Task: estimate the HSE06@PBE result for rhombohedral AgBiSe2.
Answer: theoretical band gap 0.73 eV
Experiment gives AgBiSe2 (P-3m1) a band gap of 0.6 eV (at an unstated temperature).

Q: What does PBE+U give for CsVWO6 (Imma)?
A: The cell volume per atom is 15.0 A^3/atom.

Task: estimate the PET-MAD-S 1.6 (machine-learned potential) result for InGaNAs (P3m1).
Answer: bulk modulus 77 GPa

Task: estimate the GGA-PBE result for ordered SnS0.5Se0.5 (Cm) (remark: doubtful: it includes the strain energy of another functional's geometry).
Answer: formation energy from the elements -0.44 eV/atom